Calculated properties

1. aluminum oxide (Al2O3) (space group R3m), Ge substitutional on Al (5-fold site), substituted fraction x = 1/14: DFT (LDA) highest spin magnetic moment among all atomic sites 0.541 μ_B
2. Ti2TaVO8 (space group P1): r2SCAN+D3(BJ)-ATM highest spin magnetic moment among all atomic sites 1.434 μ_B
3. hafnium titanium vanadium oxide (HfTiV2O8) (space group P1): HSEsol highest spin magnetic moment among all atomic sites 1.022 μ_B
4. silver chromium sulfide (AgCrS2) (space group R3m), (11-20) face, 6.9-Å-thick slab: vdW-DF-cx highest spin magnetic moment among all atomic sites 3.080 μ_B
5. cobalt chromium chloride (CoCrCl6), two-dimensional (2D) nanosheet: DFT-PBEsol highest spin magnetic moment among all atomic sites 2.755 μ_B
6. zincblende ScN, neutral Sc vacancy, supercell size: 32 atoms: DFT-PBE highest spin magnetic moment among all atomic sites 0.384 μ_B
7. rhombohedral CrBr3, two-dimensional (2D) nanosheet, layer count 1: DFT-PBEsol highest spin magnetic moment among all atomic sites 2.766 μ_B
8. ilmenite-type TiNiO3: DFT-PBEsol (remark: not the ground state) highest spin magnetic moment among all atomic sites 1.478 μ_B [expt.: ordered moment 2.3 μB (for Ni, neutron diffraction)]
9. alpha-cristobalite SiO2 (space group P41212), Ga substituting for Si, 1 in 8: DFT (LDA) highest spin magnetic moment among all atomic sites 0.124 μ_B
10. chromium boride (CrB) (space group Cmcm), (001) face, 10.1-Å-thick slab: DFT-PBEsol (remark: doubtful: differences from other cells or methods may come from unequal k-meshes, smearings or other settings) highest spin magnetic moment among all atomic sites 1.013 μ_B
11. LiGdSe2 (space group R-3m), (11-20) surface, 6.1 Å film: DFT-PBEsol highest spin magnetic moment among all atomic sites 6.894 μ_B
12. spinel Cr2CdS4 (space group Fd-3m): WC highest spin magnetic moment among all atomic sites 2.835 μ_B [expt.: ordered moment 3 μB (normal cubic spinel, single crystal, for Cr, 2 K, SQUID magnetometry)]